r²SCAN+U predicts that CuTa16Mo7O48 [P1] has an E_f of -2.73 eV/atom.

r²SCAN+rVV10 gives trigonal GaAl2Se2S2 [No. 164] an E_f of -0.98 eV/atom.

DFT (r2SCAN) predicts that trigonal CsSc2S3 [No. 164] has an E_f of -2.01 eV/atom.

DFT (r2SCAN) predicts that orthorhombic molybdenum monoboride [No. 62] has an E_f of -0.48 eV/atom. Experiment gives MoB (I41/amd) a formation enthalpy of -103.9 kJ/mol (powder, 298 K).

DFT (r2SCAN) predicts that triclinic Li18Cd11Sn9SbHS39 [No. 1] has an E_f of -0.95 eV/atom.

DFT (r2SCAN) predicts that rhombohedral bismuth(III) oxide [No. 167] has an E_f of -1.24 eV/atom. Experimentally, Bi2O3 (monoclinic, P21/c) has a formation enthalpy of -574 kJ/mol (298 K).

DFT (r2SCAN) gives orthorhombic sodium pertechnetate [No. 63] an E_f of -1.77 eV/atom.

DFT (r2SCAN) gives MgZrF6 [Fm-3m] an E_f of -3.97 eV/atom.

DFT (PBEsol) predicts that monoclinic Pd5PtTe4 [No. 5] has an E_f of -0.37 eV/atom.

r²SCAN+rVV10 gives ReN2H [Pmn21] an E_f of -0.28 eV/atom.

hybrid DFT (HSE06) gives monoclinic ZnGaAlSiN4 [No. 7] an E_f of -0.96 eV/atom.

DFT (r2SCAN) predicts that monoclinic Sr4GeSi3O8(OH)8 [No. 3] has an E_f of -2.32 eV/atom.

DFT (r2SCAN) predicts that triclinic CuMo6Te8 [No. 2] has an E_f of -0.22 eV/atom.

DFT (r2SCAN) gives monoclinic Ga(OH)2Cl [No. 14] an E_f of -1.40 eV/atom.

r²SCAN+U gives anatase (titania) an E_f of -3.30 eV/atom. Measurements on TiO2 (I41/amd) find a formation enthalpy of -939.7 kJ/mol (anatase, 298 K).

DFT (r2SCAN) gives kyawthuite (bismuth antimonate) an E_f of -1.52 eV/atom.

DFT (r2SCAN) gives cubic thallium tantalum selenide [No. 217] an E_f of -0.71 eV/atom.

r²SCAN+rVV10 gives tetragonal Pb3SnTe4 [No. 123] an E_f of -0.43 eV/atom.

DFT (r2SCAN) predicts that tetragonal Na3Cu26 [No. 123] has an E_f of 0.04 eV/atom.

DFT (r2SCAN) predicts that La4GaIr3O12 [P-1] has an E_f of -2.42 eV/atom.

r²SCAN+rVV10 gives monoclinic TlGe2PH4Cl6 [No. 4] an E_f of -0.74 eV/atom.

DFT (r2SCAN) predicts that Zn3Ti2O7 [Cmc21] has an E_f of -2.43 eV/atom.

DFT (r2SCAN) predicts that tetragonal Co4Pt20SiP3 [No. 123] has an E_f of -0.33 eV/atom.

DFT (r2SCAN) gives rhombohedral lanthanum oxychloride [No. 166] an E_f of -3.40 eV/atom. When LaOCl (tetragonal, P4/nmm) is measured, the formation enthalpy is -1018.8 kJ/mol (298 K).